DFT results

Within HSE06@PBE, In3GaS4 (P3m1) (on the lattice of In3GaSe4) is found to have a computed band gap of 1.06 eV.

Within r2SCAN+rVV10, PdSbI (Pca2_1) (biaxially strained by -4.5% in the (001) plane) is found to have a DOS within ~0.4 eV of EF of 0.450 states/eV per atom.

Within PET-OMAD-S+D3(BJ) (machine-learned potential), Al2PAs (R3m) is found to have a modulus of rigidity (Hill average) of 38.53 GPa, a Young's modulus E in the Hill approximation of 99.57 GPa, a C11 of 140.2 GPa, a C12 of 54.42 GPa, a C13 of 45.39 GPa and a C33 of 147.4 GPa.

BaCa2PbS (P4/mmm) was studied in DFT (PBE), where its lowest optical phonon frequency at Γ (imaginary shown as negative) equals -55.13 cm-1.

Within WC, B4AlSbAs4 (Cm) (+4.5% shear deformation between [010] and [001]) (remark: doubtful) is found to have a conduction-band effective mass of 0.39 m_0.

Within DFT (PBE), Cu3Sc2AlO6 (C2/m) is found to have an average nearest-neighbor distance at the 6-coordinate Sc site of 2.131 Å.

Within PET-OMat-S (machine-learned potential), Ga6AlAs6Sb (Cm) is found to have an E_f of -0.30 eV per atom.

Ba2O3 (I4_1md) was studied in DFT (r2SCAN) (remark: doubtful), where its direction-averaged hole mass mh (harmonic mean) equals 1.753 m_0.

Within DFT (r2SCAN), Li6O2ClBr (P4/mmm) (biaxially strained by -1% in the (001) plane) (remark: without LO-TO splitting) is found to have a highest phonon wavenumber at q = 0 (without LO–TO splitting) of 569 cm-1.

strontium aluminum niobate (P4/mmm) was studied in SevenNet-l3i5 (machine-learned potential), where its average volume per atom equals 12.5 Å³ per atom.

MgTe3 (P-42_1m) was studied in DFT (PBEsol), where its computed Eg^dir equals 0.596 eV.

Within DFT (PBE), Cu4AlGa3O8 (P-3m1) (-1.2% biaxial strain in the (0001) plane) is found to have a lattice parameter along the a axis of 2.950 Å, a length of lattice vector c of 23.18 Å, a density of 5.877 g/cm3, a mean nearest-neighbor separation of 1.904 Å, a shortest Ga–neighbor distance in the first coordination shell of 1.998 Å and a largest Ga–ligand distance in the first coordination shell of 1.998 Å.

ordered SnSe0.25Te0.75 (C2/m) was studied in DFT (r2SCAN), where its density equals 6.278 g/cm3, its mean nearest-neighbor separation equals 3.094 Å, its lattice parameter along the a axis equals 14.74 Å, its b-axis length equals 4.447 Å, its length of lattice vector c equals 7.673 Å and its lattice angle β of the conventional cell equals 99.84 deg.

Mg2ZnO3 (P6_3/mmc) was studied in BLYP+D3 (remark: doubtful: it includes the strain energy of another functional's geometry), where its total energy with respect to the P-3m1-ordered phase equals -4.198 meV atom⁻¹.

Within DFT (PBE), TiWO5 (Pmn2_1) (biaxially strained by +1.6% in the (001) plane) is found to have an average volume per atom of 13.8 Å³ per atom.

ordered AlAs0.75P0.25 (P-43m) was studied in r2SCAN+D3(BJ), where its average volume per atom equals 22.0 Å³ per atom.

Within MACE-MPA-0 (machine-learned potential), KLaSn2O6 (I-42m) (remark: without LO-TO splitting) is found to have a highest phonon wavenumber at q = 0 (without LO–TO splitting) of 697 cm-1.

Within EDIP (force field), 8H-silicon carbide (P6_3mc) ([0001] axis strained uniaxially by -1.5%) is found to have an average volume per atom of 10.3 Å³ per atom. As measured, unstrained SiC (8-layer polytype, P63mc) has a volume of 10.34 Å³/atom (diffraction).

Within DFT (PBE), V3CrPt2Ni10 (Pmm2) is found to have an E_f of -0.23 eV per atom.

Within DFT (PBE), lanthanum lutetium oxide (P3m1) (biaxially strained by +1.2% in the (0001) plane) is found to have an energy relative to the unstrained structure of 3.205 meV atom⁻¹ and a mean biaxial stress (tension positive) of 3.002 GPa.

ordered GaAs0.25Sb0.75 (Fmm2) (Amm2 configuration, 50% heteroatomic pairs) was studied in MACE-MPA-0 (machine-learned potential), where its total energy with respect to the Pmm2-ordered phase equals -2.326 meV atom⁻¹.

PtNi7Si8 (Cm) was studied in MACE-MPA-0 (machine-learned potential), where its bulk modulus B equals 165 GPa.

Pb2HfTiO6 (I4mm) (pressure: 7.5 GPa) was studied in DFT (PBEsol) (remark: doubtful), where its conduction-band effective mass equals 0.78 m_0.

Within HSE06@PBE, matlockite (PbFCl) (P4/nmm) ([001] axis strained uniaxially by -3%) is found to have a computed band gap of 4.52 eV. Measurements on unstrained PbFCl (P4/nmm) find a band gap of 5.2 eV (single crystal, reflection spectroscopy).

Ba3HfNb2O9 (P4/mmm) was studied in DFT (PBE), where its E_f equals -3.02 eV per atom.

Within WC, a 2D slab of WMo3SSe7 (under an in-plane biaxial strain of +2%) is found to have a direction-averaged hole mass mh (harmonic mean) of 2.311 m_0.

Within PBE+U, CsVOF3 (Pbam) is found to have a magnetic moment of 0.17 Bohr magnetons per atom.

Rb2LiRhBr6 (P-3m1) was studied in DFT (PBE), where its conduction-band effective mass equals 1.03 m_0.

Na2Cd3Te4 (P-43m) was studied in DFT (PBEsol), where its lowest optical phonon frequency at Γ (imaginary shown as negative) equals 38.26 cm-1.

PbSi3C2Ge2 (Cm) was studied in RPBE, where its DOS within ~0.2 eV of EF equals 0.237 states/eV per atom.

pyrochlore La2Ti2O7 (Fd-3m) was studied in DFT (PBEsol), where its density equals 5.766 g/cm3, its mean nearest-neighbor separation equals 2.057 Å, its lattice parameter along the a axis equals 10.38 Å and its average nearest-neighbor distance at the 6-coordinate Ti site equals 1.986 Å. In the lab, La2Ti2O7 (monoclinic layered perovskite, P21) shows a density of 5.78 g/cm³ (theoretical density from unit cell).

Within DFT (PBE), Sr2HfTiO6 (I4/m) (remark: doubtful) is found to have a direction-averaged hole mass mh (harmonic mean) of 1.912 m_0.